{"compound": "Nb2O5", "space_group": "Pbam, #55", "system": "+1% uniaxial strain parallel to [010]", "method": "PBEsol", "volume [Å³ per atom]": 17.4, "experiment": "unstrained Nb2O5 (C2/c): volume 11.91 Å³/atom (diffraction)"}